First-principles data

At the DFT (PBEsol) level, ordered Sn0.125Si0.875 [R3] shows an average volume per atom of 19.2 Å^3/atom.

According to DFT-LDA, the Ni-Ag compound NiAg [P4/mmm] has an average volume per atom of 13.1 Å^3/atom.

According to PET-OMat-S (machine-learned potential), ordered Al0.8In0.2N [R-3m] has an average volume per atom of 9.3 Å^3/atom.

When LaGa2 (P6/mmm) is measured, the volume is 23.79 Å³/atom (diffraction). At the TPSS level, the La-Ga compound LaGa2 [P6/mmm] shows an average volume per atom of 23.5 Å^3/atom.

At the DFT (PBEsol) level, ordered Ta0.5Nb0.5N [P-6m2] shows an average volume per atom of 10.7 Å^3/atom.

At the DFT (PBE) level, the rubidium tin oxide Rb2Sn2O5 [P4/mmm] ([100] axis strained uniaxially by -2.4%) shows an average volume per atom of 16.8 Å^3/atom.

Experiment gives Sn (I41/amd) a volume of 27.05 Å³/atom (diffraction). According to PBE+D2, white tin (tin) has an average volume per atom of 27.0 Å^3/atom.

According to DFT (PBE), ordered Cd0.5Hg0.5S0.5Te0.5 [P4/mmm] has an average volume per atom of 25.3 Å^3/atom.

At the RPBE level, strontium hafnate (SrHfO3) [R3m] (at 10 GPa) shows an average volume per atom of 13.9 Å^3/atom.

According to PW91, the Ti-W compound TiW [Pm-3m] ((001) in-plane biaxial strain of -1%) has an average volume per atom of 16.0 Å^3/atom.

According to DFT (PBE), Pb2Ga [I4/mmm] has an average volume per atom of 28.3 Å^3/atom.

At the CHGNet 0.3.0 (machine-learned potential) level, BaSrTi2O6 [P4mm] (-1.5% biaxial strain in the (001) plane) shows an average volume per atom of 12.9 Å^3/atom.

At the DFT (PBEsol) level, La2CoSiO6 [P4/mmm] shows an average volume per atom of 10.7 Å^3/atom.

At the EAM (force field) level, the Fe-Co-Pt compound Fe4Co3Pt [Cmmm] shows an average volume per atom of 11.4 Å^3/atom.

According to DFT (r2SCAN), Hg6SeS2Te3 [P31m] has an average volume per atom of 31.3 Å^3/atom.

At the PBE+U level, Au2CoSiO4 [Pc] shows an average volume per atom of 14.7 Å^3/atom.

At the DFT-LDA level, ordered AlSe0.5S0.5 [P-3m1] shows an average volume per atom of 22.4 Å^3/atom.

At the EAM (force field) level, the W-Ti compound WTi3 [P2/m] shows an average volume per atom of 17.3 Å^3/atom.

At the Tersoff (force field) level, Ge9Si [R3m] (-1.2% biaxial strain in the (0001) plane) shows an average volume per atom of 21.9 Å^3/atom.

Experiment gives BaZrO3 (Pm-3m) a volume of 14.73 Å³/atom (diffraction). At the DFT (PBE) level, cubic barium zirconate [Pm-3m] shows an average volume per atom of 15.1 Å^3/atom.

At the DFT (PBEsol) level, ordered Ge0.375Si0.625 [Amm2] ((001) in-plane biaxial strain of +1.5%) shows an average volume per atom of 21.3 Å^3/atom.

At the BLYP level, In2BN3 [P6_3mc] shows an average volume per atom of 13.5 Å^3/atom.

According to DFT (PBEsol), the hafnium cobalt ruthenium silicide Hf2CoRu2Si4 [Imm2] has an average volume per atom of 15.4 Å^3/atom.

According to PET-OMAD-S (machine-learned potential), ordered CaCd0.5Zn0.5S2 [P4/mmm] has an average volume per atom of 20.3 Å^3/atom.